Ca2CdWO6 [No. 146] was studied in HSE, where its calculated lowest direct band-gap energy E_dir equals 4.810 eV, its shear modulus (VRH average) equals 44.51 GPa, its aggregate Young's modulus Y (VRH) equals 117.8 GPa, its c11 equals 215.3 GPa, its c12 equals 110.0 GPa and its c13 equals 65.08 GPa.

Within SG4, HfS2 (hafnium disulfide) [No. 166] (+1% uniaxial strain along [0001]) is found to have a calculated lowest direct band-gap energy E_dir of 2.010 eV.

Within HSE, Mg2Zn3Se5 [No. 139] (remark: doubtful) is found to have a calculated lowest direct band-gap energy E_dir of 1.253 eV.

K2Li2ZrSe4 [No. 12] was studied in GGA-PBEsol, where its calculated lowest direct band-gap energy E_dir equals 0.798 eV.

Na2TlNbO4 [I-42m] was studied in r²SCAN+D3(BJ), where its calculated lowest direct band-gap energy E_dir equals 4.023 eV.

Within r²SCAN, GaAl3N4 [R3m] (-2% biaxial strain in the (0001) plane) is found to have a calculated lowest direct band-gap energy E_dir of 3.776 eV. Experimentally, GaAl3N4 (alloy, P63mc) has a band gap of 5.2 eV (film, doped, 295 K, photoluminescence).

Si2N2O [Cmc21] (-0.8% biaxial strain in the (100) plane) was studied in HSE, where its calculated lowest direct band-gap energy E_dir equals 6.689 eV.

Within HSE06+D3, 2H-WSe2 [P63/mmc] (+3% shear strain between [11-20] and [0001]) is found to have a calculated lowest direct band-gap energy E_dir of 2.038 eV, a strain energy of 0.816 meV/atom and a tangential stress of 0.425 GPa. Experiment gives unstrained WSe2 (P63/mmc) a smallest direct gap of 1.69 eV (0 K, reflectance of the A exciton).

AlSiCN [No. 156] (+3% biaxial strain in the (11-20) plane) was studied in GGA-PBEsol, where its calculated lowest direct band-gap energy E_dir equals 3.393 eV.

chalcopyrite beryllium silicon nitride (-1.5% biaxial strain in the (100) plane) was studied in TPSS, where its calculated lowest direct band-gap energy E_dir equals 3.431 eV.

Within HISS+SOC, Mg2SSe [No. 166] is found to have a calculated lowest direct band-gap energy E_dir of 4.236 eV.

Mg4Sn3GeAs8 [P1] was studied in HSE, where its calculated lowest direct band-gap energy E_dir equals 1.360 eV.

Within HSE, Mg2OS [No. 59] is found to have a calculated lowest direct band-gap energy E_dir of 4.372 eV.

Cs2SrCaCl6 [No. 225] was studied in r²SCAN+D3(BJ), where its calculated lowest direct band-gap energy E_dir equals 5.891 eV.

SrCaBr4 [No. 65] was studied in evGW@r²SCAN, where its calculated lowest direct band-gap energy E_dir equals 8.117 eV.

Within DD-PBE0+SOC, In2B2O4SeS [No. 8] is found to have a calculated lowest direct band-gap energy E_dir of 2.847 eV.

Sc4In3GaO12 [P-1] was studied in HSE, where its calculated lowest direct band-gap energy E_dir equals 4.685 eV.

Within r²SCANh, ZnIn2TiO6 [R3] (-1.5% uniaxial strain along [0001]) is found to have a calculated lowest direct band-gap energy E_dir of 4.029 eV.

Within HSE, RbAu2PSe4 [I222] is found to have a calculated lowest direct band-gap energy E_dir of 2.282 eV.

Sr6S5Te [No. 12] (on the lattice of Ba6S5Te) was studied in r²SCAN+rVV10, where its calculated lowest direct band-gap energy E_dir equals 3.073 eV.

Within MGGAC, Mg5ZnO6 [No. 187] (at 2 GPa) is found to have a calculated lowest direct band-gap energy E_dir of 3.726 eV.

Lu2Cl3I3 [P-6] (on the lattice of La2Cl3I3) was studied in DD-RSH-CAM, where its calculated lowest direct band-gap energy E_dir equals 4.861 eV.

Within HSE, Rb2SeI6 [No. 225] is found to have a calculated lowest direct band-gap energy E_dir of 1.903 eV.

Ag3SO4F [P-43m] (at 8 GPa) was studied in HSE, where its calculated lowest direct band-gap energy E_dir equals 3.818 eV.